Computed values

Formula & Functional & Calculated largest eigenvalue gap in the neighborhood of the Fermi level [eV] & Calculated ε(lowest unoccupied) − ε(highest occupied) [eV] & measured \\
\hline
ε-iron monosilicide & SCAN+rVV10 & 0.436 & 0.436 & band gap = 0.06 eV (cubic, single crystal, electrical resistivity) \\